(100) monoclinic Cd2ZnS3 surface in No. 5, 18.0 Å thick by PBE0@PBE → theoretical direct band gap 3.324 eV
hexagonal InGaS2 in No. 186 by rVV10 → theoretical direct band gap 0.558 eV
orthorhombic Au2SO4 in No. 70, 2D sheet, 2-layer slab by HSE → theoretical direct band gap 3.075 eV
(11-20) trigonal B2NP surface in No. 156, 8.6 Å thick by HSE06@PBE → theoretical direct band gap 1.646 eV
(110) tetragonal Pb3SSeTe surface in No. 107, 9.3 Å thick by r²SCAN → theoretical direct band gap 0.905 eV
chalcopyrite CuInSe2 in I-42d, (110) surface, 6.1 Å film by HSEsol → theoretical direct band gap 1.829 eV; vs measured: bulk CuInSe2 (chalcopyrite, I-42d): band gap = 1.02 eV (300 K)
Sn3GeSSe7 in Pm, sheet, 2 layers by PBE0@PBE → theoretical direct band gap 1.770 eV
(11-20) hexagonal LiScS2 surface in No. 187, 4.3 Å thick by GGA-PBE → theoretical direct band gap 2.177 eV
quartz (SiO2) in No. 154, (0001) surface plane, 5.4 Å thick by RPBE → theoretical direct band gap 3.808 eV; vs measured: bulk SiO2 (P42/mnm): optical gap = 8.75 eV (single crystal, 290 K, optical absorption threshold)
vacancy-ordered double perovskite Rb2PdCl6 in Fm-3m, (111) surface, 22.7 Å film by GGA-PBEsol → theoretical direct band gap 1.263 eV
(11-20) rhombohedral BaYbPBr surface in No. 160, 8.9 Å thick by GGA-PBE (remark: 4f levels left out) → theoretical direct band gap 1.217 eV
alpha-GeTe in R3m, (11-20) surface, 6.2 Å film by HSE06@PBE → theoretical direct band gap 0.972 eV
monoclinic Ge2Sb4Se3Te5 in No. 8 by optB88-vdW → theoretical direct band gap 0.530 eV
orthorhombic As2O3 in No. 43 by HSE06@PBE → theoretical direct band gap 4.584 eV; vs measured: As2O3 (monoclinic, P21/c): band gap = 4.0 eV
(11-20) rhombohedral GaP surface in No. 166, 3.9 Å thick by GGA-PBE → theoretical direct band gap 0.866 eV; vs measured: bulk GaP (zincblende, F-43m): smallest direct gap = 2.78 eV (300 K, at zone centre)
rock-salt PbSe in Fm-3m, (001) surface, 9.3 Å film by GGA-PBE → theoretical direct band gap 0.727 eV; vs measured: bulk PbSe (rocksalt, Fm-3m): smallest direct gap = 0.29 eV (300 K)
rhombohedral Li4CdP2 in No. 166 by HSE06@PBE → theoretical direct band gap 2.079 eV
(11-20) trigonal HgMg3S2Se2 surface in No. 156, 6.2 Å thick by HSE06@PBE → theoretical direct band gap 3.013 eV
boehmite (HAlO2) in No. 36, 2D sheet, 1-layer-thick film by HSE06@PBE → theoretical direct band gap 5.888 eV
(11-20) rhombohedral SrCaBr4 surface in No. 166, 10.4 Å thick by HSE06@PBE → theoretical direct band gap 4.811 eV
monoclinic SnGeSe2 in No. 11 by HSE06@PBE → theoretical direct band gap 1.253 eV
CuPt-ordered Ga2AsSb in R3m, (11-20) surface, 8.3 Å film by GGA-PBE → theoretical direct band gap 0.941 eV; vs measured: bulk GaAs0.5Sb0.5 (alloy, F-43m): band gap = 0.81 eV
(10-11) PbSb2O6-type SrSb2O6 surface, 3.5 Å thick by HSE06@PBE → theoretical direct band gap 3.738 eV
rhombohedral Sr2NF in No. 166 by AM05 → theoretical direct band gap 1.629 eV